Calculated properties

* cubic In₂Ge₂O₇, tin at the indium position (Sn(In)), site fraction 1/8: GGA-PBEsol substitutional energy 1.1 eV
* MgCdZn₂O₄ [P3m1], (11-20) slab, 6.7 Å thick: GGA-PBE average distance from each atom to its closest neighbor 1.960 angstrom, geometric slab thickness excluding atomic radii 5.630 angstrom, smallest interatomic separation 1.891 angstrom
* Ti₅NbRu₆ [I4/mmm], neutral vacancy on the titanium sublattice (V(Ti)) (site 2 of 3), supercell size: 24 atoms, reference: pure elements: GGA-PBEsol formation energy 3.5 eV
* NiAgCu₂ [P2₁/m], (010) slab, 6.6 Å thick: GGA-PBE (remark: doubtful: it includes the strain energy of another functional's geometry) surface energy per unit area 1.6 J/m^2
* Hf₃ZrC₂Si₂ [Pm]: MACE-MPA-0 (machine-learned potential) θ_D from elastic constants 370.6 K
* wurtzite InP, (11-20) slab, 8.3 Å thick: PBE+D4 electron affinity χ 3.9 eV; vs expt.: InP (zincblende, F-43m): electron affinity = 4.38 eV
* InGaAl6As8 [P1]: GGA-PBEsol mean separation ⟨d⟩ between indium and its 4 closest neighbors 2.597 angstrom
* WMoSSe₃ [P3m1], vanadium at the molybdenum position, site fraction 1/4: PBE+D3(BJ) a 3.255 angstrom, lattice parameter c 12.42 angstrom, ⟨d⟩ from the doped site to its 6 NNs 2.419 angstrom, volumetric strain based on volume per atom -0.837 %
* CdZn₂S₃ [R3], neutral vacancy on the cadmium sublattice (V(Cd)) (site 2 of 2), 24 atoms/cell: GGA-PBE average nearest-neighbor outward relaxation at the defect site -0.121 angstrom, largest atomic shift in the host crystal 0.134 angstrom
* Zr₂HfSiO₈ [Cmmm], neutral vacancy on the hafnium sublattice (V(Hf)), 48 atoms/cell: GGA-PBE net spin magnetisation per cell 3.926 μ_B, maximum spin magnetic moment on a single atom 0.367 μ_B
* CdZn4S4Te [R3m], (010) surface, 8.0 Å film: GGA-PBE electron affinity χ 3.9 eV
* rock-salt BaS [Fm-3m], (001) surface, 12.9 Å film: HSE06@PBE electron affinity χ 1.8 eV; vs expt.: BaS (cubic, Fm-3m): electron affinity = 0.84 eV (800 K)